Formula, Symmetry, System, experiment, Method, Remark, Volume per atom [Å³ per atom]
GaIn2BAs4, P3m1, -, -, DFT-r2SCAN, -, 23
La4Ga2Pb3Ge3, C2, -, -, DFT-HSE06, -, 27
In₂Ga₂PSb₃, Cm, pressure: 3 GPa, -, DFT-PBEsol, -, 28
ZrGe₂ (zirconium digermanide), Fddd, -, ZrGe2 (Cmcm): volume = 17.78 Å³/atom (diffraction), DFT (LDA), -, 17
CsKPtC₂, P3m1, -, -, DFT-r2SCAN, -, 27
YAg₂Al, P6₃/mmc, -, -, PET-OMat-S (machine-learned potential), -, 21
SrTiNiAs₂, I4̄m2, -, -, optB86b-vdW, -, 20
Au₅In, P6̄2m, -, -, AM05, -, 18
MgHg2Zn3S6, Cm, -, -, DFT-r2SCAN, -, 22
MgLuAu2Zn2, P-3m1, -, -, DFT (LDA), -, 17
F (elemental fluorine), R3̄m, pressure: 2 GPa, -, r²SCAN+D3(BJ), doubtful: two programs disagree under rVV10, 12
Ni₃Au₃Pd₂, C222, -, -, r²SCAN+rVV10, -, 14
GaAl₄N₅, I4̄, pressure: 2.5 GPa, -, DFT-r2SCAN, -, 10
In₄GaP₂Sb₃, R3m, -, -, DFT-r2SCAN, -, 30
Sn2TiSe4Te2, C2/m, at 4.5 GPa, -, rVV10, -, 25
Sr₂Zn₃O₅, Immm, -, -, HISS, -, 13